LAK run on O7Sc2SiTi (Cm, No. 8) finished: calculated energy band gap = 4.78 eV
optB88-vdW+U run on ordered MnS0.5Se0.5 (R-3m, No. 166), point defect Sb_Se, site fraction 1/7 (remark: doubtful) finished: net spin magnetisation per cell = 0.179 Bohr magnetons, largest atomic spin magnetic moment = 4.463 Bohr magnetons
GGA-PBEsol run on GeN4Si2 (Cc, No. 9) finished: atomic volume = 10.1 A^3/atom
LDA run on TaTiRu2 (Pmma), (100) surface, 4.4 Å film (remark: doubtful: it includes the strain energy of another functional's geometry) finished: specific surface energy = 2.51 J/m²
rev-vdW-DF2 run on Ga3Al2InSb6 (Cm) (remark: doubtful: it includes the strain energy of another functional's geometry) finished: enthalpy of formation = 0.04 eV/atom
optB88-vdW run on ordered Sn0.25Si0.25Ge0.5 (P3m1, No. 156), point defect Sb_Ge (site 1 of 6), site fraction 1/18 (remark: doubtful: it includes the strain energy of another functional's geometry) finished: substitutional energy = 0.53 eV
mBJ run on Ba2O12PbSn4Sr (I4/mmm, No. 139) finished: electron band mass = 0.26 m₀
GGA-PBE run on AgCl2Li (C2/m, No. 12) finished: unit cell dimension a = 12.68 angstrom, b = 3.795 angstrom, c-axis length = 6.748 angstrom
GGA-PBEsol run on InAs, (110) film, about 9 Å thick, with N for the outermost As finished: CBM depth below vacuum = 4.70 eV
SevenNet-0 (machine-learned potential) run on O8WZr3 (P1, No. 1) finished: arithmetic mean of the Voigt and Reuss shear moduli = 59.65 GPa, isotropic Young's modulus in the Voigt–Reuss–Hill (VRH) scheme = 157.6 GPa, maximum zone-centre vibrational frequency of the computational cell = 616.7 cm-1, polycrystalline Poisson's ratio ν (Hill average) = 0.321, polycrystalline P-wave velocity = 5.817 km s⁻¹, polycrystalline transverse sound velocity = 2.984 km s⁻¹
GGA-PBEsol run on BaO6SnSrTi (100) surface (I-4, No. 82), slab thickness = 8.5 Å finished: CBM depth below vacuum = 3.76 eV
PBE0@PBE run on hexagonal TeZn (10-10) surface (P6_3mc, No. 186), slab thickness = 7.4 Å finished: calculated energy band gap = 3.33 eV; vs measured: TeZn (P63mc): band gap 2.3 eV (nanostructure, micro-photoluminescence of single nanowires at room temperature)
GGA-PBEsol run on ZrTiO4 (I41/a), (001) surface, 10.4 Å film finished: specific surface energy = 1.07 J/m²
r²SCAN run on clinocervantite (O2Sb), (100) surface, slab thickness = 8.7 Å finished: specific surface energy = 1.31 J/m²
MACE-MPA-0 (machine-learned potential) run on ordered PbSe0.5Te0.5 (110) surface (Pmc2_1, No. 26), slab thickness = 12.7 Å finished: specific surface energy = 0.11 J/m²
GGA-PBEsol run on Ge3Si2Sn (11-20) surface (P3m1, No. 156), H-terminated 8.1 Å slab finished: calculated minimum direct band gap = 1.108 eV
GGA-PBE run on Co2IrNi, (100) slab, ~10 Å thick ({100} of the parent tetragonal lattice), outermost Co replaced by Al finished: mean distance to the closest neighbouring atom = 2.472 angstrom, vertical distance between the top and bottom atoms = 8.821 angstrom, first-neighbor distance from a substitutional site to the film's host atoms = 2.447 angstrom
LDA run on BeS3Zn2 (11-20) surface (P3m1, No. 156), slab thickness = 5.5 Å finished: CBM depth below vacuum = 4.07 eV
GGA-PBE run on In (Im-3m), (001) surface, 7.6 Å film (remark: doubtful) finished: DOS within ~0.2 eV of EF = 0.403 states/eV per atom
rev-vdW-DF2 run on IrGe (Pnma), (001) surface, 6.3 Å film finished: specific surface energy = 1.65 J/m²
GGA-PBEsol run on Hf2Ta3NbN6 (P-6m2), Ti substituting for Nb, 1 in 4 finished: substitutional energy = -0.98 eV
GGA-PBEsol run on As2GaIn3P2 (Amm2, No. 38) finished: As–neighbour distance averaged over the 4 closest atoms = 2.576 angstrom
WC run on Pd3Pt2NiSi2Ge (Pm) (remark: doubtful: it includes the strain energy of another functional's geometry) finished: enthalpy of formation = -0.63 eV/atom
RPBE run on Cu2La (P6/mmm, No. 191) finished: DOS within ~0.4 eV of EF = 0.661 states/eV per atom